First-principles data

* Sc4Al3N7 (R-3m, rhombohedral), (0001) in-plane biaxial strain of +2%: r²SCAN a-axis lattice constant 3.119 Å, lattice constant c 51.94 Å, ρ 4.085 g/cm^3, avg. NN distance rNN 2.169 Å, distance from aluminum to the closest atom in its first coordination shell 2.119 Å, d_max from Al to its first coordination shell 2.138 Å
* ZrAg5Sn2 (Pmm2, orthorhombic): r²SCAN a-axis lattice constant 4.704 Å, cell length b 5.926 Å, lattice constant c 5.638 Å, ρ 9.170 g/cm^3, avg. NN distance rNN 2.927 Å, distance from tin to the closest atom in its first coordination shell 2.927 Å
* chalcopyrite ZnGeAs2 (I-42d), +4.5% biaxial strain in the (001) plane: r²SCAN a-axis lattice constant 5.929 Å, lattice constant c 10.72 Å, ρ 5.071 g/cm^3, avg. NN distance rNN 2.480 Å, distance from germanium to the closest atom in its first coordination shell 2.471 Å, d_max from Ge to its first coordination shell 2.471 Å [measured: unstrained ZnGeAs2 (I-42d): a = 5.671, c = 11.153 Å (experimental value quoted from earlier work); unstrained ZnGeAs2 (chalcopyrite, I-42d): density = 5.32 g/cm³]
* 1T-SnSSe, pressure: 3 GPa: PBE+D3(BJ) a-axis lattice constant 3.716 Å, lattice constant c 5.595 Å, ρ 5.702 g/cm^3, avg. NN distance rNN 2.623 Å, distance from selenium to the closest atom in its first coordination shell 2.679 Å, d_max from Se to its first coordination shell 2.679 Å